First-principles data

Experimentally, undoped PbTe (Fm-3m) has a band gap of 0.29 eV (bulk). According to GGA-PBEsol, a neutral F interstitial in rock-salt PbTe (Fm-3m) (32-atom cell) has a calculated widest gap in the density of states around EF of 0.803 eV and a calculated energy separation between the highest filled and lowest empty states of 0.000 eV. According to GGA-PBE, Ga substituting for Sn (Ga_Sn) in tetragonal SnZnCu2S4 (I-4, tetragonal) (1 of 4 replaced) has a ΔE_sub of -0.64 eV. According to r²SCAN+rVV10, Mo3Co3Sn2Si2 (Pm) has a N(E) within ~0.4 eV of EF of 0.850 states/eV per atom. At the GGA-PBE level, a neutral Y monovacancy (V_Y) in orthorhombic Ni2YLaC4 (Pmm2, orthorhombic) (supercell of 32 atoms) shows an average outward movement of the atoms coordinating the defect site of 0.145 angstrom and a largest host-atom relaxation distance of 0.248 angstrom. At the rev-vdW-DF2 level, Bi substituting for W (Bi_W) in trigonal MoWSe3Te (P3m1, trigonal) (1 of 4 replaced) shows an a of 3.410 angstrom, a lattice constant c of 13.49 angstrom, an average nearest-neighbor distance at the 6-coordinate dopant site of 2.921 angstrom and a change in average atomic volume of 4.518 %. According to r²SCAN, a neutral O interstitial (O_i) in monoclinic ScBAs2 (Cm, monoclinic) (supercell of 36 atoms) has a N(E) within ~0.4 eV of EF of 0.209 states/eV per atom. According to LDA, the trigonal AlGaP2 (11-20) surface (P3m1, trigonal) (slab thickness = 9.6 Å) has a VBM depth below vacuum of 5.78 eV. According to GGA-PBEsol, an isolated sheet of Pb2SeSO6 has an E_form of -1.13 eV/atom. As measured, NbCs2F6 (P-3m1) has a = 6.366, c = 5.001 Å (293 K, diffraction). According to GGA-PBE, trigonal NbCs2F6 (P-3m1, trigonal) has an a of 6.447 angstrom and a lattice constant c of 5.150 angstrom. At the GGA-PBEsol level, a thin (110)-oriented layer of TaTiSi4 (≈8-Å-thick layer with the outermost Si substituted by Al, indices in the ordered crystal's lattice basis) shows a mean nearest-neighbour (NN) spacing of 2.527 angstrom, a distance between the outermost atomic planes of 7.562 angstrom and a nearest-neighbour distance from a substitution site to the rest of the slab of 2.602 angstrom. According to HSE, Sc2GaAlO6 (R3) has a calculated band gap of 6.22 eV. According to GGA-PBE, the (0001) surface of ilmenite-type MnNiO3 (R-3) (13.7 Å film) (remark: not the ground state; doubtful) has a VBM depth below vacuum of 5.05 eV. At the r²SCAN+rVV10 level, orthorhombic MoNbN2 (Pmm2, orthorhombic) shows a N(E) within ~0.4 eV of EF of 0.377 states/eV per atom. At the TPSS level, In substituting for Si (In_Si) in orthorhombic Ge3Si (Pmn2_1, orthorhombic) (1 of 8 replaced) (remark: doubtful: it includes the strain energy of another functional's geometry) shows a ΔE_sub of 0.72 eV. At the EAM (force field) level, the orthorhombic Ag3Pd (100) surface (Pnnm, orthorhombic) (slab thickness = 5.0 Å) shows a surface energy of 1.02 J/m^2. According to GGA-PBEsol, a neutral Sc monovacancy (V_Sc) in trigonal Al2ScN3 (P3m1, trigonal) (supercell of 24 atoms) has an average outward movement of the atoms coordinating the defect site of 0.158 angstrom and a largest host-atom relaxation distance of 0.226 angstrom. In experiments on NiSi2 (Fm-3m), a = 5.395 Å (fluorite). According to GGA-PBEsol, NiSi2 (Fm-3m) has an a of 5.387 angstrom. According to HSE06@PBE, the monoclinic ZnCdBe2Te3Se (010) surface (Cm, monoclinic) (slab thickness = 6.2 Å) has a VBM depth below vacuum of 5.97 eV. At the r²SCAN level, rhombohedral Al2PSb (R3m, rhombohedral) shows a mean atomic volume of 24.8 Å³ per atom. According to RPBE, orthorhombic WTeMoO9 (Amm2, orthorhombic) (remark: doubtful: it includes the strain energy of another functional's geometry) has an E_mix (ref. W2MoO9 and Te2MoO9, both Cmmm) of -19.13 meV per atom. According to SevenNet-l3i5 (machine-learned potential), a neutral Al monovacancy (V_Al) (site 2 of 3) in trigonal Al3In3P5As (P3m1, trigonal) (36-atom supercell, elemental reference states) has an E_f of 3.97 eV. According to MACE-MPA-0 (machine-learned potential), a neutral Rb vacancy in CsRbGa2S4 (C2) (32-atom cell, from the pure elements) has an E_f of 2.37 eV. At the r²SCAN level, a thin (001)-oriented layer of IrBa2O4 (≈13-Å-thick layer with the outermost Ba substituted by Pb, indices in the ordered crystal's lattice basis) shows a vacuum work function of 4.03 eV. At the PBEsol+D3 level, the tetragonal AlB2N3 (100) surface (I-4m2, tetragonal) (slab thickness = 5.4 Å) shows a calculated band gap of 1.92 eV.